{"compound": "ZrS3", "space_group": "Cmcm", "system": "+0.5% uniaxial strain along [001]", "method": "MN12-SX", "computed E_g (direct) [eV]": 2.050, "expt.": "unstrained ZrS3 (ZrSe3 type, P21/m): smallest direct gap = 2.57 eV (single crystal, E perpendicular to b, optical absorption)"}
{"compound": "triclinic C₈H₆N₂O₂S₄", "space_group": "P1̄", "system": "pressurized to 1.5 GPa", "method": "r²SCAN-L", "harmonic mean of the directional hole effective masses [m_e]": 0.743}
{"compound": "orthorhombic Nb-Ir-Co compound NbIrCo₂", "space_group": "Amm2", "method": "DFT-r2SCAN", "DOS within ~0.2 eV of E_F [states/eV per atom]": 0.749}
{"compound": "rhombohedral BeMg₆Te₇ (beryllium magnesium telluride)", "space_group": "R3", "method": "PET-OMAD-S (machine-learned potential)", "elastic stiffness coefficient c44 [GPa]": 11.88, "ν_VRH": 0.338, "longitudinal wave velocity of the polycrystalline aggregate [km/s]": 3.749, "transverse elastic wave velocity in the polycrystal [km/s]": 1.854, "elastic Debye temperature θ_D [K]": 196.3}
{"compound": "Mg2YSbO6", "space_group": "R3", "system": "+1.2% shear strain between [0001] and [1-100]", "method": "HSEsol", "computed E_g (direct) [eV]": 5.460}
{"compound": "monoclinic Sb₂AsS₂", "space_group": "C2/m", "system": "+4.5% (100) biaxial strain", "method": "HSE06+D3", "computed E_g (direct) [eV]": 0.864, "total energy per atom referenced to zero strain [meV per atom]": 22.07, "average of the two in-plane principal stresses (tension taken as positive) [GPa]": 3.111}
{"compound": "tetragonal Cu-Au-Al compound Cu₅Au₂Al", "space_group": "I4/mmm", "method": "vdW-DF3-opt2", "computed E_gap [eV]": 0.00}
{"compound": "iron vanadate-IV", "method": "DFT-HSE06", "largest atomic spin magnetic moment [μ_B]": 4.195, "expt.": "FeVO4 (P-1): ordered moment = 4.51 μB (for Fe, the largest of three sites, along the ellipse's major axis, at 2 K, by neutron diffraction)"}
{"compound": "AlTi2C", "space_group": "Cmmm", "method": "DFT-r2SCAN", "calculated density [g/cm3]": 3.965, "average nearest-neighbor distance [Å]": 2.070, "cell length a [Å]": 4.350, "b-axis length [Å]": 8.848, "lattice parameter c [Å]": 2.932, "mean Al-site bond distance (CN = 2) [Å]": 2.175, "expt.": "AlTi2C (P63/mmc): density = 4 g/cm³ (polycrystal, 298 K)"}
{"compound": "Co2NbGe2", "space_group": "P4/mbm", "method": "DFT-PBEsol", "formation energy per atom [eV/atom]": -0.25}
{"compound": "monoclinic Fe-Pt compound FePt₅", "space_group": "C2/m", "system": "+1% (100) biaxial strain", "method": "DFT-PBEsol", "DOS within ~0.2 eV of E_F [states/eV per atom]": 1.084, "spin polarization P close to the Fermi level [%]": -8.42, "largest atomic spin magnetic moment [μ_B]": 3.140, "total energy per atom referenced to zero strain [meV per atom]": 2.632, "average of the two in-plane principal stresses (tension taken as positive) [GPa]": 2.773}
{"compound": "tetragonal CHN", "system": "pressurized to 1 GPa", "method": "HLE17", "computed E_g (direct) [eV]": 7.402}
{"compound": "monoclinic C₆H₆Se₄", "space_group": "P2₁", "method": "DFT-r2SCAN", "computed E_gap [eV]": 0.99}
{"compound": "orthorhombic V-Ni compound VNi₅", "space_group": "Cmmm", "method": "PBEsol+DMFT", "largest screened d-shell local moment in the paramagnetic phase [μ_B]": 0.200, "maximum equal-time d-shell moment [μ_B]": 1.896, "quasiparticle mass enhancement": 1.539}
{"compound": "tetragonal Li₂MnCl₄ (lithium manganese chloride)", "space_group": "I4̄2m", "method": "DFT-r2SCAN", "net spin moment [μB per atom]": 0.71}
{"compound": "cubic Li-V-Pt-Zn compound LiVPtZn", "space_group": "F4̄3m", "method": "PET-OMat-S (machine-learned potential)", "volume [Å^3/atom]": 13.6}